## TaWS₃Se in Cm, No. 8, freestanding sheet, 3-layer slab
r²SCAN+D3(BJ) results
density of states within about 0.2 eV of the Fermi level: 0.439 states/eV per atom

## CuAsSe in Pnma, No. 62, Si replacing As (Si_{As}), 1 in every 8 substituted
optPBE-vdW results
density of states within about 0.4 eV of the Fermi level: 0.216 states/eV per atom

## TaIr₅(100) surface in Cmmm, No. 65, 7.7 Å thick film
MS0 results
density of states within about 0.2 eV of the Fermi level: 1.101 states/eV per atom

## Ba₂Cd₂As₃ in C2/m, No. 12
DFT-r2SCAN results
lattice constant a: 17.33 Å
lattice constant b: 4.584 Å
lattice constant c: 12.82 Å
observed: a = 17.188, b = 4.547, c = 12.725 Å (170 K, X-ray diffraction, on the paper's own axes)

## Ge₈Si₅C₃ in Cm, No. 8, P replacing Si (P_{Si}) (site 1 of 5), 1 in every 15 substituted
BEEF-vdW results
remark: doubtful: it includes the strain energy of another functional's geometry
substitution energy: 0.28 eV

## Pt₃AuAs₈ in R3̄, No. 148
DFT-r2SCAN results
lattice constant a: 8.566 Å
lattice constant c: 10.56 Å

## TaRh2Al in I4/mmm
SevenNet-l3i5 (machine-learned potential) results
volume: 15.0 Å³ per atom

## NbZn₂Al in P4/mmm, No. 123, neutral Al-on-Zn antisite defect (Al_{Zn}), 32 atoms per supercell
DFT-r2SCAN results
mean outward shift of the defect site's first shell of neighbours: 0.008 Å
largest shift of a host atom: 0.033 Å

## Zr₂Sn₃S₅Se₅ in P3m1, No. 156, Br replacing Se (Br_{Se}) (site 5 of 5), 1 in every 15 substituted
DFT (LDA) results
remark: doubtful: it includes the strain energy of another functional's geometry
substitution energy: -0.79 eV

## W in Im-3m, Gd substituting for W, 1 in 32
DFT-PBEsol results
remark: doubtful
density of states within about 0.4 eV of the Fermi level: 0.443 states/eV per atom

## RuRh₂Co₂Al₅(010) surface in Cm, No. 8, 4.1 Å thick film
DFT-HSE06 results
magnetic moment: 0.28 μB per atom

## rock-salt uranium antimonide(001) surface, 9.1 Å thick film
DFT (LDA) results
surface energy: 1.00 J/m²

## TiPdZnAl in F-43m, (110) surface, 4.4 Å film
MS-PBEl results
remark: doubtful: it includes the strain energy of another functional's geometry
surface energy: 1.54 J/m²

## Ti₂In(112̄0) surface in P6₃/mmc, No. 194, 9.4 Å thick film
DFT-HSE06 results
remark: doubtful: it includes the strain energy of another functional's geometry
surface energy: 1.71 J/m²

## fluorite-type PtSn₂ in Fm3̄m, No. 225, Ta replacing Pt (Ta_{Pt}), 1 in every 8 substituted
r²SCAN-L results
remark: doubtful: it includes the strain energy of another functional's geometry
substitution energy: 2.60 eV

## CoCu₅Al(100) surface in I4mm, No. 107, 3.9 Å thick film
PBEsol+DMFT results
calculated band gap: 0.00 eV

## Ga₂BAs₃ in I4̄m2, No. 119, neutral Ga-on-As antisite defect (Ga_{As}) (next to 4 Ga), 54-atom supercell, elemental reference states
PET-OMat-S (machine-learned potential) results
formation energy: 1.65 eV

## potassium manganese chloride in P2₁/m, No. 11
DFT-PBEsol results
remark: not the ground state; doubtful
electron effective mass: 3.06 electron masses

## strontium tellurate in I4₁/a, No. 88, neutral O interstitial (Oᵢ), 24-atom supercell, elemental reference states
DFT-HSE06 results
remark: doubtful: it includes the strain energy of another functional's geometry
formation energy: 1.92 eV

## Sn6As2Se3S in P-1, neutral Se vacancy (site 2 of 2), 36-atom cell
DFT-r2SCAN results
mean outward shift of the defect site's first shell of neighbours: -0.035 Å
largest shift of a host atom: 0.372 Å

## Fe₃Ir, (100) slab, ~8 Å slab cut parallel to {0001} of the hexagonal parent structure, with Co occupying the outermost Fe sites
HISS results
remark: doubtful
magnetic moment: 2.19 μB per atom

## TiFeIrIn in F4̄3m, No. 216, Pt replacing Ir (Pt_{Ir}), 1 in every 8 substituted
DFT-r2SCAN results
remark: doubtful: the cell isn't fully relaxed
density of states within about 0.4 eV of the Fermi level: 0.769 states/eV per atom
spin polarisation near the Fermi level: -28.72 %
net spin moment of the cell: 13.71 μB
largest spin moment on one atom: 2.524 μB

## orthorhombic UB₂C, neutral B-on-C antisite defect (B_{C}), 32 atoms per supercell
rVV10 results
density of states within about 0.4 eV of the Fermi level: 0.949 states/eV per atom
spin polarisation near the Fermi level: 19.52 %

## matlockite-type bismuthyl chloride
DFT (LDA) results
electron effective mass: 0.36 electron masses

## MgGa₂, (0001) slab, about 10 Å thick, with indium in place of the outermost gallium
DFT-HSE06 results
remark: doubtful
density of states within about 0.2 eV of the Fermi level: 0.386 states/eV per atom

## MgP2 in Cmce, Sn substituting for P (4-fold site), 1 in 24
r²SCAN+SOC results
remark: doubtful: it includes the strain energy of another functional's geometry
substitution energy: 1.86 eV

## YPdAl₅ in P4/mmm, No. 123, Zn replacing Pd (Zn_{Pd}), 1 in every 4 substituted
DFT-r2SCAN results
lattice constant a: 4.307 Å
lattice constant c: 6.892 Å
mean distance from the doped site to its 8 nearest neighbours: 2.573 Å
change in volume per atom: 0.335 %

## M-yttrium niobate, Gd replacing Nb (Gd_{Nb}), 1 in every 4 substituted
DFT-PBEsol results
substitution energy: 3.55 eV

## Rb₂PdSSe(100) surface in Imm2, No. 44, 7.4 Å thick film
DFT-HSE06 results
calculated smallest direct gap: 1.367 eV

## Cs₄AgI₃ in Cmmm, No. 65
DD-RSH-CAM results
calculated widest gap near the Fermi level: 3.601 eV
calculated gap between filled and empty levels: 3.601 eV

## TiNbFe₄ in F4̄3m, No. 216
DFT (LDA) results
density of states within about 0.4 eV of the Fermi level: 1.428 states/eV per atom
spin polarisation near the Fermi level: -9.82 %

## Mg₃ZnPt₆Si₂ in R3m, No. 160
DFT-PBEsol results
density of states within about 0.4 eV of the Fermi level: 0.257 states/eV per atom
highest zone-centre vibration of the computed cell: 480.4 cm⁻¹